PET-MAD-S 1.6+D3(BJ) (machine-learned potential) gives BiAt$_{3}$ (space group R$\bar{3}$, #148) a formation energy of -0.52 eV atom⁻¹.
WC predicts that Fe$_{3}$Co$_{2}$PdNi$_{6}$ (space group Pmm2, #25) (remark: doubtful: it includes the strain energy of another functional's geometry) has a formation energy of -0.06 eV atom⁻¹.
RPA@r2SCAN gives MgGa$_{2}$HfN$_{4}$ (space group P2/m, #10) a formation energy of -0.84 eV atom⁻¹.
AM05 gives Ni$_{3}$Se (space group Cmcm, #63) (remark: doubtful: it includes the strain energy of another functional's geometry) a formation energy of -0.03 eV atom⁻¹.
In the lab, Ca2SiO4 (P21/c) shows a formation enthalpy of -2308 kJ/mol (powder, 298 K, high-temperature oxide melt solution calorimetry). HSE06 gives calcium orthosilicate (Ca$_{2}$SiO$_{4}$) (space group P2$_{1}$/m, #11) a formation energy of -3.12 eV atom⁻¹.
r2SCAN gives Sc$_{4}$AgHg$_{2}$In (space group R$\bar{3}$m, #166) a formation energy of -0.46 eV atom⁻¹.
r2SCAN gives cubic SrVO3 (space group Pm-3m) a formation energy of -3.03 eV atom⁻¹.
SevenNet-l3i5 (machine-learned potential) predicts that Nb$_{4}$VRu$_{5}$ (space group P4/mmm, #123) has a formation energy of -0.20 eV atom⁻¹.
r2SCAN-L predicts that PbCdSn$_{2}$Se$_{4}$ (space group P2/m, #10) has a formation energy of -0.51 eV atom⁻¹.
Experiment gives Pb2MoO5 (C2/m) a formation enthalpy of -1274 kJ/mol (298.15 K, solution calorimetry). PBEsol gives lead oxymolybdate (Pb$_{2}$MoO$_{5}$) (space group I4mm, #107) a formation energy of -1.58 eV atom⁻¹.
AM05 predicts that CaPdGa (space group P2$_{1}$/c, #14) (remark: doubtful: it includes the strain energy of another functional's geometry) has a formation energy of -0.73 eV atom⁻¹.
MACE-MPA-0 (machine-learned potential) gives Sc$_{3}$TiN$_{4}$ (space group P2/c, #13) a formation energy of -1.93 eV atom⁻¹.
When SiO2 (P3221) is measured, the formation enthalpy is -910.6 kJ/mol (298.15 K, CODATA key value). vdW-DF2 gives fluorite-type silicon(IV) oxide a formation energy of -1.57 eV atom⁻¹.
As measured, U3O8 (Amm2) has a formation enthalpy of -3536 kJ/mol (298 K, combustion calorimetry). OFR2 gives uranous-uranic oxide (U$_{3}$O$_{8}$) (space group Cmmm, #65) (initial structure: C222) (remark: doubtful: it includes the strain energy of another functional's geometry) a formation energy of -3.27 eV atom⁻¹.
mBEEF predicts that C8H18N2Te4 (space group C2/m) (remark: doubtful: it includes the strain energy of another functional's geometry) has a formation energy of 0.00 eV atom⁻¹.
rev-vdW-DF2 gives H$_{4}$CdO$_{2}$F$_{2}$ (space group C2/m, #12) a formation energy of -1.45 eV atom⁻¹.
r2SCAN gives TaV$_{3}$Ir$_{2}$Co$_{4}$ (space group Cmmm, #65) a formation energy of -0.23 eV atom⁻¹.
BEEF-vdW predicts that ordered HfSSe$_{0.5}$Te$_{0.5}$ (space group P2$_{1}$/m, #11) (remark: doubtful: it includes the strain energy of another functional's geometry) has a formation energy of -1.33 eV atom⁻¹.
rev-vdW-DF2 predicts that Te$_{2}$O$_{2}$SeS (space group Pm, #6) (remark: doubtful: it relaxed to a cell whose proportions differ from the given one's by over 8%) has a formation energy of -0.55 eV atom⁻¹.
HSE06 predicts that La$_{2}$PdZnP$_{2}$O$_{2}$ (space group P$\bar{4}$m2, #115) (remark: doubtful: it includes the strain energy of another functional's geometry) has a formation energy of -1.99 eV atom⁻¹.
HSE06 predicts that TaWAs$_{2}$ (space group Imm2, #44) has a formation energy of -0.32 eV atom⁻¹.
r2SCAN predicts that TiMnCoPt (space group Pmmm, #47) (remark: doubtful: it relaxed to a cell whose proportions differ from the given one's by over 8%) has a formation energy of -0.60 eV atom⁻¹.
r2SCAN-L predicts that Cu$_{5}$Zn$_{4}$In (space group P4/mmm, #123) (remark: doubtful: it includes the strain energy of another functional's geometry) has a formation energy of -0.04 eV atom⁻¹.
r2SCAN predicts that Pt$_{3}$AgIn$_{2}$ (space group P4/mmm, #123) has a formation energy of -0.34 eV atom⁻¹.